DFT results

DFT-r2SCAN gives cubic Sr$_{4}$Mn$_{6}$MoO$_{16}$ (No. 217) a max. atomic spin moment m$_{s}$ of 3.670 Bohr magnetons.
HSE06@PBE gives trigonal CdZnS$_{2}$ (No. 156) (under uniaxial strain of -1% in the [0001] direction) a calculated lowest direct band-gap energy E$_{dir}$ of 2.477 eV.
PET-OMAD-S (machine-learned potential) gives orthorhombic AlGaAsP (No. 25) (+2.4% biaxial strain in (010), no Poisson relaxation) an E$_{strained}$ − E$_{unstrained}$ of 12.80 meV/atom and an average in-plane stress (tensile positive) of 3.808 GPa.
DFT-PBEsol gives orthorhombic Al$_{3}$PAs$_{2}$ (No. 36) (remark: doubtful) an electron effective mass of 0.31 m₀.
PBE+D3(BJ) gives Sb4S3Se3 (Pmc21) (+2.4% uniaxial strain along [001]) a calculated band-gap energy of 0.84 eV. Measurements on Sb4S3Se3 (alloy, Pnma) find a band gap of 1.33 eV (nanostructure, optical absorption).
PET-MAD-S 1.6+D3(BJ) (machine-learned potential) predicts that wurtzite HgTe (No. 186) (+1.5% biaxial strain in (11$\bar{2}$0), no Poisson relaxation) has an E$_{strained}$ − E$_{unstrained}$ of 4.657 meV/atom and an average in-plane stress (tensile positive) of 1.347 GPa.
PET-MAD-S 1.6 (machine-learned potential) gives tetragonal RbI$_{3}$ (No. 139) a bulk modulus of 12 GPa.
SevenNet-l3i5 (machine-learned potential) predicts that monoclinic Ti$_{4}$NbN$_{5}$ (No. 12) (ε$_{biax}$ = -1% in the (010) plane) has an E$_{strained}$ − E$_{unstrained}$ of 3.069 meV/atom and an average in-plane stress (tensile positive) of -4.977 GPa.
PBE+D3(BJ) gives orthorhombic Mo$_{3}$WS$_{8}$ (No. 44) (under uniaxial strain of +1.5% in the [100] direction) an atomic volume of 17.5 Å³ per atom.
CHGNet 0.3.0 (machine-learned potential) predicts that orthorhombic TiSi$_{2}$O$_{6}$ (No. 21) (ε$_{biax}$ = +2% in the (001) plane) has an atomic volume of 16.3 Å³ per atom.
HSE06@PBE gives rhombohedral MgZn$_{5}$O$_{6}$ (No. 146) (ε$_{biax}$ = -2% in the (0001) plane) a calculated lowest direct band-gap energy E$_{dir}$ of 2.849 eV.
DFT-PBEsol gives rhombohedral Zn$_{2}$HfSnO$_{6}$ (No. 146) (+1% [11$\bar{2}$0] uniaxial strain, lateral dimensions fixed) an E$_{strained}$ − E$_{unstrained}$ of 0.952 meV/atom and a uniaxial stress (tension positive) of 3.086 GPa.
LDA (VWN) gives rhombohedral Ni$_{4}$GeSi$_{3}$ (No. 146) a calculated band-gap energy of 0.00 eV.
DFT-PBE predicts that tetragonal BaAg$_{2}$Se$_{2}$ (No. 139) (ε$_{biax}$ = +2% in the (001) plane) has an E$_{strained}$ − E$_{unstrained}$ of 4.429 meV/atom and an average in-plane stress (tensile positive) of 1.440 GPa.
DFT-r2SCAN gives tetragonal K$_{2}$CoAs$_{2}$O$_{7}$ (No. 113) a magnetization M of 0.00 μB/atom.
PBE0@PBE gives monoclinic WMoO$_{6}$ (No. 6) (ε$_{biax}$ = +1% in the (001) plane) a calculated band-gap energy of 3.81 eV.
MACE-MPA-0+D3(BJ) (machine-learned potential) predicts that orthorhombic TiF$_{2}$Br$_{2}$ (No. 65) (ε$_{biax}$ = +0.8% in the (010) plane) has a softest optical mode frequency at q = 0 (negative if unstable) of 35.45 cm-1.
DFT-PBEsol gives δ-WN (at 8 gigapascals) an average DOS within approximately ±0.2 eV of the Fermi level of 0.495 states/eV per atom and a Fermi velocity averaged over the Fermi surface of 7.294 10⁵ m/s.
RPBE gives rhombohedral In$_{2}$Al$_{3}$P$_{2}$As$_{3}$ (No. 160) (ε$_{biax}$ = -0.5% in the (11$\bar{2}$0) plane) a direction-averaged hole mass m$_{h}$ (harmonic mean) of 0.222 m₀, an E$_{strained}$ − E$_{unstrained}$ of 0.436 meV/atom and an average in-plane stress (tensile positive) of -0.651 GPa.
MACE-MPA-0 (machine-learned potential) gives TaNb2N3 (P-6m2) (+1% uniaxial strain along [11-20]) an E$_{strained}$ − E$_{unstrained}$ of 1.751 meV/atom and a uniaxial stress (tension positive) of 5.115 GPa.
DFT-PBEsol predicts that trigonal Sc$_{2}$AlN$_{3}$ (No. 164) (under uniaxial strain of -0.8% in the [0001] direction) (remark: without LO-TO splitting) has a maximum zone-center phonon frequency (no LO-TO splitting) of 701 cm-1.
DFT-PBE gives monoclinic Cd$_{6}$ZnSTe$_{6}$ (No. 8) (ε$_{biax}$ = -0.5% in the (100) plane) a calculated lowest direct band-gap energy E$_{dir}$ of 0.670 eV.
DFT-PBEsol predicts that trigonal Al$_{2}$NP (No. 156) (remark: doubtful) has a polycrystalline shear modulus in the Voigt-Reuss-Hill approximation of 38.85 GPa, an aggregate Young's modulus Y (VRH) of 104.9 GPa, a stiffness matrix element C11 of 153.5 GPa, a stiffness matrix element C12 of 109.5 GPa, a stiffness matrix element C13 of 72.65 GPa and a stiffness matrix element C33 of 240.2 GPa.
r2SCAN+rVV10 gives monoclinic Al$_{3}$B$_{4}$N$_{7}$ (No. 8) (at 6 gigapascals) a direction-averaged hole mass m$_{h}$ (harmonic mean) of 1.107 m₀.
DFT-PBE predicts that monoclinic IrCo (No. 6) (ε$_{biax}$ = -3% in the (010) plane) has a maximum distance from Co to its first-shell neighbors of 2.718 angstrom and an out-of-plane strain ε$_{⊥}$ for the (010) orientation of 1.925 %.
DFT-PBEsol gives TaWMoN3 (R3) a volumetric mass density of 13.61 g cm⁻³, a ⟨d$_{NN}$⟩ of 2.182 angstrom, a unit cell dimension a of 4.987 angstrom, a length of lattice vector c of 8.544 angstrom and an average distance from the N site to its 6 nearest neighbors of 2.189 angstrom.
DFT-PBE gives ZrTiO4 (P21212) a maximum distance from Zr to its first-shell neighbors of 2.235 angstrom.
DFT-r2SCAN gives Y-123 (YBa$_{2}$Cu$_{3}$O$_{7}$) (+1% biaxial strain in (001), no Poisson relaxation) a ⟨d$_{NN}$⟩ of 2.088 angstrom, a shortest O–neighbor distance in the first coordination shell of 1.852 angstrom and a maximum distance from O to its first-shell neighbors of 1.974 angstrom.
DFT-PBEsol predicts that tetragonal TiCoCu$_{2}$ (No. 99) has an atomic volume of 12.1 Å³ per atom.
DFT (LDA) predicts that rhombohedral ZrSiC$_{2}$ (No. 160) has a calculated lowest direct band-gap energy E$_{dir}$ of 0.951 eV.
DFT-PBEsol predicts that orthorhombic BaPbHf$_{2}$O$_{6}$ (No. 25) (+2.4% [001] uniaxial strain, lateral dimensions fixed) has an E$_{strained}$ − E$_{unstrained}$ of 6.054 meV/atom and a uniaxial stress (tension positive) of 5.589 GPa.
optB88-vdW predicts that monoclinic Rb$_{2}$K$_{3}$Cl$_{5}$ (No. 12) (ε$_{biax}$ = +1.2% in the (010) plane) has a calculated lowest direct band-gap energy E$_{dir}$ of 5.184 eV.